PBE gives B2NP (#115) (+1.5% uniaxial deformation along [001]) a total energy per atom referenced to zero strain of 2.755 meV/atom and a longitudinal stress in uniaxial tension (+) or compression (−) of 6.747 GPa. PET-OMat-S (machine-learned potential) gives B2 MgAg (Pm-3m) a longitudinal acoustic velocity (polycrystalline average) of 4.105 km s⁻¹, a polycrystalline shear wave velocity of 2.182 km s⁻¹ and a Debye temperature from elastic wave velocities of 274.3 K. LDA predicts that GaBNAs (P-6m2) (+0.5% biaxial strain in the (0001) plane) has a total energy per atom referenced to zero strain of 1.282 meV/atom and a direction-averaged in-plane stress σip (positive for tension) of 2.731 GPa. MACE-MPA-0 (machine-learned potential) predicts that InP (indium phosphide) (under biaxial strain of -1% in the (110) plane) has an atomic volume of 26 Å³/atom. When unstrained InP (F-43m) is measured, the volume is 25.27 Å³/atom (diffraction). PBEsol gives Zn2SO (P-4m2) a Debye temperature from elastic wave velocities of 361.3 K. r2SCAN gives RbN3 (P4/mmm) an electron band mass of 0.64 m_e. PBE gives LiF (lithium fluoride) (+0.5% uniaxial deformation along [001]) a total energy per atom referenced to zero strain of 0.059 meV/atom and a longitudinal stress in uniaxial tension (+) or compression (−) of 0.450 GPa. PET-OMAD-S (machine-learned potential) gives ordered In0.5Al0.5P (#156) a shear modulus (VRH average) of 34.08 GPa, an isotropic Young's modulus in the Voigt–Reuss–Hill (VRH) scheme of 88.47 GPa, a C11 of 120.0 GPa, a C12 of 54.52 GPa, a C13 of 40.27 GPa and a C33 of 147.3 GPa. revTPSS gives InGaBP3 (#44) a calculated bandgap energy of 0.4 eV. r2SCAN gives ordered Ga0.5Al0.5N (#156) (under biaxial strain of -1% in the (11-20) plane) an atomic volume of 11 Å³/atom. PBEsol gives CdCl2 (cadmium chloride) (#58) (at the lattice parameters of CaCl2) an average nearest-neighbour interatomic distance of 2.672 Å. PBEsol gives blue gold (AuIn2) (under biaxial strain of +1.6% in the (001) plane) an atomic volume of 24 Å³/atom. Measurements on unstrained AuIn2 (Fm-3m) find a volume of 22.91 Å³/atom (diffraction). PBEsol gives tetragonal PTO (#99) (under biaxial strain of +0.8% in the (001) plane) a shear modulus (VRH average) of 48.20 GPa, an isotropic Young's modulus in the Voigt–Reuss–Hill (VRH) scheme of 121.4 GPa, a C11 of 243.1 GPa, a C12 of 100.6 GPa and a C13 of 72.40 GPa. When unstrained PbTiO3 (P4mm) is measured, the Young's modulus is 81 GPa (298 K) and the C11 is 235 GPa (single crystal, Brillouin scattering). When unstrained PbTiO3 (perovskite, P4mm) is measured, the C12 is 97 GPa (300 K, Brillouin scattering). When unstrained PbTiO3 (tetragonal, P4mm) is measured, the C13 is 70 GPa. PBEsol predicts that Tl3TaO4 (#217) has a formation energy of -1.5 eV/atom. PBEsol gives CdZnTe2 (P3m1) a directionally averaged hole effective mass (harmonic mean) of 0.182 m_e, a shear modulus (VRH average) of 17.54 GPa, an isotropic Young's modulus in the Voigt–Reuss–Hill (VRH) scheme of 46.52 GPa, a C11 of 67.47 GPa and a C12 of 33.91 GPa. LDA gives BaSrNBr (P2/m) (remark: doubtful) a directionally averaged hole effective mass (harmonic mean) of 1.361 m_e. PBE gives LaYNb2O8 (#5) (remark: doubtful) a directionally averaged hole effective mass (harmonic mean) of 1.764 m_e. PBEsol gives WZ aluminum arsenide a calculated lowest direct band-gap energy E_dir of 1.685 eV. Measurements on AlAs (zincblende, F-43m) find a smallest direct gap of 2.95 eV (300 K). PBEsol gives Ge2SiC (#115) (under biaxial strain of -3% in the (001) plane) an electronic DOS in a window of about ±0.2 eV centered on the Fermi energy of 0.110 states/eV per atom, a shear modulus (VRH average) of 69.35 GPa, an isotropic Young's modulus in the Voigt–Reuss–Hill (VRH) scheme of 176.7 GPa, a C11 of 212.6 GPa, a C12 of 82.55 GPa and a C13 of 87.96 GPa. PBEsol gives HfZrCSi (#123) a unit-cell parameter a of 3.529 Å, a lattice parameter c of 5.024 Å, a theoretical density of 8.221 g/cc and an average nearest-neighbour interatomic distance of 2.496 Å. PBEsol gives AgSn3 (#139) an atomic volume of 24 Å³/atom. GFN1-xTB (tight binding) gives fluorite-type nickel disilicide (-0.75% uniaxial deformation along [001]) an atomic volume of 15 Å³/atom. As measured, unstrained NiSi2 (Fm-3m) has a volume of 13.17 Å³/atom (diffraction). PET-MAD-S 1.6 (machine-learned potential) gives MgBe2P2 (P-3m1) an atomic volume of 14 Å³/atom. PET-OMAD-S (machine-learned potential) predicts that Ru2Ir (#164) has a B0 of 335 GPa. Experimentally, Ru2Ir (alloy, P63/mmc) has a bulk modulus of 316 GPa (X-ray diffraction in a diamond anvil cell).